Formula  Symmetry  System  Functional  Remark  Result  experiment
CsVI$_{3}$  Pm$\bar{3}$m  -  r²SCAN+rVV10, averaged at 300 K  -  mean hole effective mass m$_{h}$* 3.10 m₀  -
MgPt$_{4}$AlSi  P4/mmm  -  PBEsol  -  heat of formation -0.81 eV/atom  -
tantalum oxyphosphate  Imm2  -  r²SCAN, for one domain at 0 K  -  absolute c-axis piezoelectric strain coefficient d$_{33}$ 32.2 pC/N  -
Ta$_{2}$Mn$_{3}$OsC  P4/mmm  double counting: fixed, kelvin: 600  PBEsol+DMFT at 600 K with a fixed double counting  -  spectral weight on magnetic ions normalised to the total at the poorer edge of the DMFT energy gap, assigned 0 if there is no gap or a broad band sets it 0.0 %  -
LiGaGe  P6$_{3}$mc  -  r²SCAN+rVV10  -  net spin moment 0.00 Bohr magnetons per atom  -
PbGe$_{3}$Se$_{4}$  Pm  -  optB86b-vdW  -  net spin moment 0.00 Bohr magnetons per atom  -
cubic BaZrO3  Pm-3m  -  r2SCAN  -  slope of wavenumber versus pressure for the highest mode at the Brillouin zone centre 7.58 cm⁻¹ per GPa; mode Grüneisen parameter γ$_{i}$ for the highest zone-centre optical mode 2.50; smallest zone-centre mode Grüneisen parameter γ$_{i}$ (ω > 50 cm⁻¹) -0.78; B (hydrostatic compression) 163 GPa; highest Γ-point phonon frequency without LO–TO splitting 495 cm^-1  highest zone-centre phonon 516 cm⁻¹ (cubic perovskite, single crystal, infrared reflectivity with Kramers-Kronig analysis)
PtTeICl  P21/m  -  optB86b-vdW  -  mass per unit volume 7.85 g/cm³; energy above the lowest-energy combination of other phases -30 meV per atom  -
Th$_{3}$PtCd$_{5}$  P$\bar{6}$2m  -  r²SCAN, from the Fermi surface  -  directionally averaged Drude plasma energy 2.01 eV  -
TlSnPTe  Cmc2$_{1}$  -  r²SCAN+rVV10  -  heat of formation -0.13 eV/atom  -
LiNbRhAl  F$\bar{4}$3m  -  r2SCAN  without LO-TO splitting  top zone-centre optical mode 456 cm^-1  -
Tl2PtTiSe4  I4/mcm  -  r²SCAN+rVV10, averaged at 300 K  -  mean hole effective mass m$_{h}$* 0.637 m₀  -